LDA predicts that Cs2PtCl3F3 (space group Fmm2) has a volume per atom of 23 A^3/atom.

MACE-MPA-0 (machine-learned potential) predicts that a nanosheet of Nb$_2$W$_2$S$_4$TeSe$_3$ has a formation energy of -0.8 eV/atom.

WC gives a (001)-oriented surface of rock-salt RbF (16.8 Å film) a valence band maximum below the vacuum level of 5.7 eV.

As measured, FeTe (P4/nmm) has a work function of 4.43 eV (film, 10 layers, (001) face, UPS). rev-vdW-DF2 predicts that a nanosheet of PbO-type FeTe (1 layer) has a WF of 4.4 eV.

vdW-DF-C09 gives Ge3Si3N8 (space group Pm) a formation energy of -0.8 eV/atom.

PBEsol gives Ge$_2$Sb$_2$Te$_5$ (space group No. 8) a volume per atom of 30 A^3/atom.

SevenNet-0 (machine-learned potential) gives Co$_2$CdSi (space group No. 123) (remark: without LO-TO splitting) a highest phonon wavenumber at q = 0 (without LO–TO splitting) of 290 1/cm.

PBE predicts that a (11-20)-oriented surface of ScGaN$_2$ (space group No. 156) (5.1 Å film) has an average distance from each atom to its closest neighbor of 1.948 Å, an extent of the slab's atomic coordinates along the surface normal of 3.488 Å and a shortest interatomic contact of 1.871 Å.

HSE06+D3(BJ) predicts that a nanosheet of Sn$_3$H (with F for the outermost H) has a theoretical energy band gap of 0.0 eV.

PBEsol gives the (11-20) surface of Sr2NI (space group R-3m) (7.9 Å film) an EA of 1.9 eV.

When Au (Fm-3m) is measured, the plasma energy is 9.01 eV (unscreened Drude value). RPBE predicts that Au (space group Fm-3m) has a density of states within about 0.4 eV of the Fermi energy of 0.283 states/eV per atom, a direction-averaged ω$_p$ of 9.192 eV and a (ρλ)_avg over directions of 8.385 10⁻¹⁶ Ω m².

In experiments on CsAgCl2 (Cmcm), the optical gap is 4.17 eV (powder, UV-vis spectrum). GW (G0W0@PBE) gives CsAgCl2 (space group P4/nmm) a theoretical energy band gap of 4.0 eV.

SCAN gives the (001) surface of CaC2 (space group I4/mmm) (15.8 Å film) an EA of 4.5 eV.

Experimentally, SiO2 (amorphous) has an electron affinity of 0.9 eV (298 K). r2SCAN+D3(BJ)-ATM gives a (001)-oriented surface of rutile-type SiO$_2$ (4.0 Å film) an EA of 4.4 eV.

PBE+D3(BJ) predicts that a nanosheet of t-BaF₄Sn (layer count 2) has an average distance from each atom to its closest neighbor of 2.348 Å, a thickness excluding van der Waals radii of 19.24 Å and a mean interlayer distance of 10.95 Å.

SevenNet-l3i5 (machine-learned potential) predicts that GeSiO4 (space group C2221) has a volume per atom of 15 A^3/atom.

PBE0 predicts that neutral antisite indium on the scandium sublattice (site 2 of 2) in YInSc$_4$N$_6$ (space group No. 65) (24-atom cell) has a theoretical widest gap in the density of states around E$_F$ of 2.368 eV and a theoretical energy gap between occupied and unoccupied states of 2.368 eV.

TPSS gives indium-site lead (site 1 of 2) in AgCuIn$_2$Te$_4$ (space group No. 82) (1 in 8) (remark: doubtful: it includes the strain energy of another functional's geometry) a ΔE$_{sub}$ of 0.8 eV.

As measured, the (110) surface of GaP (F-43m) has an electron affinity of 3.74 eV ((110) face, photoemission ionisation energy less the band gap). HSE06@PBE gives the (110) surface of zinc-blende GaP (space group F-43m) (7.7 Å film) an EA of 3.9 eV.

PBE+D3(BJ) gives a nanosheet of Ga$_2$SeS (space group No. 160) (1 layer) a cleaving energy of 0.3 J/m².

PBEsol gives a (100)-oriented surface of ZrTiSi$_2$ (space group No. 31) (5.6 Å film) a WF of 4.0 eV.

PBEsol predicts that tantalum-site molybdenum (site 2 of 2) in Ta$_3$WN$_4$ (space group No. 187) (1 in 12) (remark: doubtful: the cell isn't fully relaxed) has a ΔE$_{sub}$ of 1.6 eV.

SevenNet-l3i5+D3(BJ) (machine-learned potential) predicts that lithium-site nickel in LiBiCl$_6$ (space group No. 148) (1 in 4) has a ΔE$_{sub}$ of 1.8 eV.

PW91 predicts that Ru$_2$RhNiAl$_4$ (space group No. 65) has a density of states within about 0.4 eV of the Fermi energy of 0.372 states/eV per atom.